Computed values

a learned potential, on a structure that the potential relaxed and DFT didn't gives CuMn5Sb3 [P6_3/mcm, hexagonal] a volume after relaxation with a machine-learning interatomic potential instead of DFT of 16.93 Å3/atom, a formation energy from a machine-learning potential on its own relaxed structure without DFT relaxation of 0.035 eV atom⁻¹ and a ΔE_MLIP vs. competing phases (MLIP-relaxed, not DFT-relaxed) of 141 meV/atom.
a learned potential, on a structure that the potential relaxed and DFT didn't gives Ge2IrMn2 [Pmma, orthorhombic] a volume after relaxation with a machine-learning interatomic potential instead of DFT of 15.13 Å3/atom, a formation energy from a machine-learning potential on its own relaxed structure without DFT relaxation of -0.200 eV atom⁻¹ and a ΔE_MLIP vs. competing phases (MLIP-relaxed, not DFT-relaxed) of 84 meV/atom.
a learned potential, on a structure that the potential relaxed and DFT didn't gives magnesium monoxide [Fm-3m, cubic] a volume after relaxation with a machine-learning interatomic potential instead of DFT of 9.16 Å3/atom, a formation energy from a machine-learning potential on its own relaxed structure without DFT relaxation of -3.124 eV atom⁻¹ and a ΔE_MLIP vs. competing phases (MLIP-relaxed, not DFT-relaxed) of -1609 meV/atom. Experimentally, it has a volume of 9.33 Å³/atom (diffraction) and a formation enthalpy of -601.7 kJ/mol, or -3.118 eV/atom (NaCl type, 298 K).
a learned potential, on a structure that the potential relaxed and DFT didn't gives DyLi3S3 [P6_3/mmc, hexagonal] a volume after relaxation with a machine-learning interatomic potential instead of DFT of 20.59 Å3/atom, a formation energy from a machine-learning potential on its own relaxed structure without DFT relaxation of -1.702 eV atom⁻¹ and a ΔE_MLIP vs. competing phases (MLIP-relaxed, not DFT-relaxed) of 178 meV/atom.
a learned potential, on a structure that the potential relaxed and DFT didn't gives Be2NaNbO5 [R3m, rhombohedral] a volume after relaxation with a machine-learning interatomic potential instead of DFT of 9.94 Å3/atom, a formation energy from a machine-learning potential on its own relaxed structure without DFT relaxation of -2.788 eV atom⁻¹ and a ΔE_MLIP vs. competing phases (MLIP-relaxed, not DFT-relaxed) of 126 meV/atom.
a learned potential, on a structure that the potential relaxed and DFT didn't gives C2LiMoSc2 [P6_3/mmc, hexagonal] a volume after relaxation with a machine-learning interatomic potential instead of DFT of 15.26 Å3/atom, a formation energy from a machine-learning potential on its own relaxed structure without DFT relaxation of -0.338 eV atom⁻¹ and a ΔE_MLIP vs. competing phases (MLIP-relaxed, not DFT-relaxed) of 119 meV/atom.
a learned potential, on a structure that the potential relaxed and DFT didn't predicts that BiRhSe3 [R3c, rhombohedral] has a volume after relaxation with a machine-learning interatomic potential instead of DFT of 22.52 Å3/atom, a formation energy from a machine-learning potential on its own relaxed structure without DFT relaxation of -0.267 eV atom⁻¹ and a ΔE_MLIP vs. competing phases (MLIP-relaxed, not DFT-relaxed) of 168 meV/atom.
a learned potential, on a structure that the potential relaxed and DFT didn't gives NaO5TiV [Pmn2_1, orthorhombic] a volume after relaxation with a machine-learning interatomic potential instead of DFT of 12.39 Å3/atom, a formation energy from a machine-learning potential on its own relaxed structure without DFT relaxation of -2.676 eV atom⁻¹ and a ΔE_MLIP vs. competing phases (MLIP-relaxed, not DFT-relaxed) of 52 meV/atom.